Computed values

Within r2SCAN+rVV10, Zn3Al2Te6 (space group C2, #5) is found to have a volume of 29.5 Å³ per atom.
Within r2SCAN meta-GGA, Li3BiO4 (space group P2/c, #13) is found to have a volume of 10.2 Å³ per atom.
loellingite iron diarsenide was studied in r2SCAN meta-GGA, where its volume equals 15.0 Å³ per atom. Experiment gives it a volume of 15.19 Å³/atom (diffraction).
Within r2SCAN meta-GGA, Co4Ga3Ge (space group Im-3m, #229) is found to have a volume of 11.7 Å³ per atom.
layered LiCrO2 (space group R-3m) was studied in r2SCAN+U, where its volume equals 8.7 Å³ per atom. In experiments on it, the volume is 8.76 Å³/atom (diffraction).
Within HSE06 hybrid DFT, GdV2O4 (space group Pnma, #62) is found to have a volume of 11.0 Å³ per atom.
Within DFT-LDA, Co3Si (space group P63/mmc, #194) is found to have a volume of 9.8 Å³ per atom.
Within r2SCAN+rVV10, Re3N (space group P-6m2) is found to have a volume of 12.1 Å³ per atom.
Within r2SCAN meta-GGA, Ga3Se4 (space group Fd-3m, #227) is found to have a volume of 22.6 Å³ per atom.
Within r2SCAN meta-GGA, Mn6CoOs (space group Cmmm) is found to have a volume of 13.4 Å³ per atom.
Sc3MoN4 (space group I-43m, #217) was studied in r2SCAN meta-GGA, where its volume equals 10.9 Å³ per atom.
KTiIO6 (space group P312, #149) was studied in HSE06 hybrid DFT, where its volume equals 15.3 Å³ per atom.
Ti3NiAl2O (space group Fd-3m) was studied in r2SCAN meta-GGA, where its volume equals 12.9 Å³ per atom. Measurements on Ti3NiAl2O (Fd-3m) find a volume of 13.16 Å³/atom (diffraction).
Within r2SCAN+rVV10, YAlSe3 (space group Pm, #6) is found to have a volume of 27.7 Å³ per atom.
Y2ZrN3 (space group P-3m1, #164) was studied in DFT (PBEsol), where its volume equals 13.3 Å³ per atom.
TiNb2O6 (space group P42nm) was studied in r2SCAN meta-GGA, where its volume equals 11.3 Å³ per atom.
Within rev-vdW-DF2, La2C (space group R-3m) (no spin) is found to have a volume of 27.0 Å³ per atom.
MnCrF5 (space group C2/c, #15) was studied in r2SCAN+U, where its volume equals 12.9 Å³ per atom. In the lab, it shows a volume of 13.26 Å³/atom (diffraction).
Within r2SCAN meta-GGA, SmMnSi (space group P4/nmm, #129) is found to have a volume of 20.3 Å³ per atom.
Within r2SCAN+rVV10, Cu2Al2Te3S (space group C2, #5) is found to have a volume of 24.5 Å³ per atom.
Within r2SCAN meta-GGA, GdCo2 (space group Fd-3m) is found to have a volume of 15.6 Å³ per atom.
CsHS3 (space group P21) was studied in r2SCAN+rVV10, where its volume equals 26.6 Å³ per atom.
Within r2SCAN meta-GGA, CaCuSn (space group Imm2, #44) is found to have a volume of 22.1 Å³ per atom.
Within r2SCAN meta-GGA, CaCu6In6 (space group Immm) is found to have a volume of 17.5 Å³ per atom.